PET-OMAD-S (machine-learned potential) predicts that SrRu2O6 (P-31m, No. 162) (shear strain of +2.25% between the [1-100] and [0001] directions) (remark: without LO-TO splitting) has a maximum zone-center phonon frequency (no LO-TO splitting) of 717 1/cm. As measured, unstrained SrRu2O6 (layered hexagonal, Ru honeycomb, P-31m) has a highest zone-centre phonon of 632.5 cm⁻¹ (powder, 300 K, polarized Raman).

vdW-DF-C09 predicts that PdGeS4 (P2/m, No. 10) (pressure: 2 GPa) (remark: without LO-TO splitting) has a maximum zone-center phonon frequency (no LO-TO splitting) of 352 1/cm.

Stillinger-Weber (force field) gives Zn2HgSeTe2 (Cm, No. 8) (remark: without LO-TO splitting) a maximum zone-center phonon frequency (no LO-TO splitting) of 306 1/cm.

hybrid DFT (HSE06) predicts that AgCdAlS3 (Cm) (remark: without LO-TO splitting) has a maximum zone-center phonon frequency (no LO-TO splitting) of 477 1/cm.

PET-OMat-S (machine-learned potential) predicts that MgYAlSi2 (P3m1, No. 156) (remark: without LO-TO splitting) has a maximum zone-center phonon frequency (no LO-TO splitting) of 351 1/cm.

HSE12s predicts that CoPt3 (C2/m) (remark: without LO-TO splitting) has a maximum zone-center phonon frequency (no LO-TO splitting) of 214 1/cm.

PET-MAD-S 1.6 (machine-learned potential) gives MgYPdGa (F-43m, No. 216) (remark: without LO-TO splitting) a maximum zone-center phonon frequency (no LO-TO splitting) of 225 1/cm.

DFT-PBEsol predicts that Ba2SiS4 (Ama2) (remark: without LO-TO splitting) has a maximum zone-center phonon frequency (no LO-TO splitting) of 514 1/cm.

DFT (r2SCAN) predicts that Cd3ZnSe3Te (P3m1, No. 156) (remark: without LO-TO splitting) has a maximum zone-center phonon frequency (no LO-TO splitting) of 217 1/cm.

DFT-PBEsol predicts that Ti2Ru3AgAl2 (P4/mmm, No. 123) (remark: without LO-TO splitting) has a maximum zone-center phonon frequency (no LO-TO splitting) of 394 1/cm.

DFT-PBEsol gives AgRhPdZn (F-43m) (remark: without LO-TO splitting) a maximum zone-center phonon frequency (no LO-TO splitting) of 210 1/cm.

DFT-PBEsol gives SrGaSb (P3m1, No. 156) (remark: without LO-TO splitting) a maximum zone-center phonon frequency (no LO-TO splitting) of 174 1/cm.

hybrid DFT (HSE06) predicts that AlB3SbAs3 (Pm) (remark: without LO-TO splitting) has a maximum zone-center phonon frequency (no LO-TO splitting) of 673 1/cm.

PET-MAD-S 1.6 (machine-learned potential) predicts that Cu3AsSe4 (I-42m, No. 121) (shear strain of +4.5% between the [110] and [001] directions) (remark: without LO-TO splitting) has a maximum zone-center phonon frequency (no LO-TO splitting) of 226 1/cm.

SevenNet-l3i5 (machine-learned potential) predicts that NaLiSeO4 (I-4, No. 82) (remark: without LO-TO splitting) has a maximum zone-center phonon frequency (no LO-TO splitting) of 819 1/cm.

GAM predicts that Ba2Zn2AsSbF2 (P4mm, No. 99) (remark: without LO-TO splitting) has a maximum zone-center phonon frequency (no LO-TO splitting) of 239 1/cm.

DFT (r2SCAN) gives Ga4AlSb5 (Imm2, No. 44) (remark: without LO-TO splitting) a maximum zone-center phonon frequency (no LO-TO splitting) of 319 1/cm.

DFT (r2SCAN) gives Zr2MoAu (P4/mmm) (remark: without LO-TO splitting) a maximum zone-center phonon frequency (no LO-TO splitting) of 228 1/cm.

PET-MAD-S 1.6 (machine-learned potential) gives Sr4CaS5 (I4/mmm, No. 139) (remark: without LO-TO splitting) a maximum zone-center phonon frequency (no LO-TO splitting) of 299 1/cm.

DFT-PBEsol gives Sr2SnO2SeS (Cm) (+1% biaxial strain in the (100) plane) (remark: without LO-TO splitting) a maximum zone-center phonon frequency (no LO-TO splitting) of 575 1/cm.

DFT-PBEsol gives TaCo2Ga (Fm-3m, No. 225) ((001) in-plane biaxial strain of -1.2%) (remark: without LO-TO splitting) a maximum zone-center phonon frequency (no LO-TO splitting) of 223 1/cm.

DFT-PBEsol predicts that Fe3Co4Ge (P4/mmm) (at 2 GPa) (remark: without LO-TO splitting) has a maximum zone-center phonon frequency (no LO-TO splitting) of 308 1/cm.

r²SCAN+rVV10 predicts that Zr2Se3Te (P-6m2) (remark: without LO-TO splitting) has a maximum zone-center phonon frequency (no LO-TO splitting) of 256 1/cm.

DFT-PBEsol gives rhombohedral Ni3C (-1% [11-20] uniaxial strain) (remark: without LO-TO splitting) a maximum zone-center phonon frequency (no LO-TO splitting) of 710 1/cm.